First-principles data

Within r²SCAN+rVV10, C5H14Cl2N2O3Pt [P-1] is found to have a ΔH_f of -0.38 eV per atom.
CsYMnTe3 [Cmcm] was studied in r²SCAN, where its AFM–PM transition temperature T_N equals 94 K, its mean-field estimate of the ordering temperature equals 192 K, its θ_CW equals -230 K, its bandwidth of spin-wave excitations equals 23 meV and its spin-wave velocity along the fastest direction equals 15 km/s.
Within r²SCAN+rVV10, Cs5PTe [P4/mmm] is found to have a mean Bader charge on cesium atoms of 0.67 e, a mean Bader charge on phosphorus atoms of -1.86 e and a mean Bader charge on tellurium atoms of -1.47 e.
Within r²SCAN, La3Co4Sn13 [Pm-3n] (remark: metallic, and in good metals electrons carry most of the heat) is found to have a B/G ratio of 1.76, a v_l of 4.29 km/s, a shear wave velocity of 2.44 km/s, a mean sound speed of 2.71 km/s, a Debye temperature (Θ_D) of 287 K and a minimum lattice thermal conductivity κ_min of 0.64 W/mK. As measured, it has a Debye temperature of 268 K (cubic skutterudite-related (Remeika phase), ceramic, calorimetric, specific heat).
Within r²SCAN, Sr2Ir2O7 [Fd-3m] is found to have a spectral reflectance R(λ) at 450 nm of 13 %, a spectral reflectance R(λ) at 550 nm of 7 %, a spectral reflectance R(λ) at 633 nm of 11 % and a spectral reflectance R(λ) at 650 nm of 29 %.
Co2(SO4)3 (dicobalt trisulfate) [R-3c] was studied in r²SCAN+U, where its average Bader volume of Co equals 7.5 Å^3, its average Bader volume of S equals 3.4 Å^3 and its average Bader volume of O equals 15.6 Å^3.
ErCuO3 [Pbcm] was studied in r²SCAN, where its main component V_zz of the EFG tensor at Cu equals -9.23 ×10²¹ V/m², its asymmetry parameter η of the Cu EFG tensor equals 0.05, its Cu quadrupolar coupling magnitude equals 49.1 MHz and its Cu NQR frequency ν_NQR (highest line) equals 24.6 MHz.
Ba2AlBiSb [Pmmn] was studied in r²SCAN+rVV10, where its Ba 5d contribution to N(E_F) in states per eV per Ba atom equals 0.30, its Al 3p contribution to N(E_F) in states per eV per Al atom equals 0.45, its Bi 6s contribution to N(E_F) in states per eV per Bi atom equals 0.030, its Bi 6p contribution to N(E_F) in states per eV per Bi atom equals 0.17, its Sb 5s contribution to N(E_F) in states per eV per Sb atom equals 0.002 and its Sb 5p contribution to N(E_F) in states per eV per Sb atom equals 0.090.